Calculated properties

1. SnGeSe₂, 2D sheet, +4% biaxial strain in its plane: DFT-PBEsol (remark: doubtful) E_vac − E_CBM 3.86 eV
2. Y₂GeSiO₇ [Cm, no. 8], +2% biaxial strain in the (001) plane: DFT-PBEsol mean atomic volume 13.7 Å³ per atom
3. Ti3AlB [Pm-3m]: DFT-PBE mean atomic volume 15.6 Å³ per atom
4. CsGeBr3 [Pm-3m], on the lattice of CsSnBr3: DFT-PBEsol harmonic average of the effective mass of holes over crystal directions 0.120 m0
5. Mn2SeTe [C222]: DFT-PBEsol largest Te–ligand distance in the first coordination shell 2.648 Å
6. intermetallic Fe₃Sn [P6₃/mmc, no. 194], spins ferromagnetic: DFT-PBEsol lattice parameter along the a axis 5.353 Å, length of lattice vector c 4.253 Å, density 9.007 g/cm³, average nearest-neighbor distance ⟨dNN⟩ 2.498 Å; vs observed: Fe3Sn (D0_19, P63/mmc): a = 5.44, c = 4.36 Å (oxygen-stabilised phase)
7. NbSi₇C₈ [P3m1, no. 156], +3% biaxial strain in the (0001) plane: GFN1-xTB (tight binding) N(E) within ~0.4 eV of EF 0.206 states/eV per atom
8. GaAl2PAs2 [P3m1], -0.5% uniaxial strain along [0001]: DFT-PBE mean atomic volume 22.7 Å³ per atom
9. ZrGeO₄ [Pmn2₁, no. 31]: MACE-MPA-0+D3(BJ) (machine-learned potential) mean atomic volume 11.3 Å³ per atom; vs observed: ZrGeO4 (I41/a): volume 10.41 Å³/atom (diffraction)
10. SnPtSe₄ (tin platinum selenide), 2D sheet, +1% biaxial strain in its plane: DFT-PBEsol lowest zone-center optical phonon frequency (negative if imaginary) 77.80 cm-1
11. MgCuH₃F [Amm2, no. 38]: PET-MAD-S 1.6 (machine-learned potential) lowest zone-center optical phonon frequency (negative if imaginary) 119.6 cm-1
12. intermetallic HfTi [Pm-3m, no. 221]: PW91 (remark: doubtful: it includes the strain energy of another functional's geometry) enthalpy of formation 0.15 eV/atom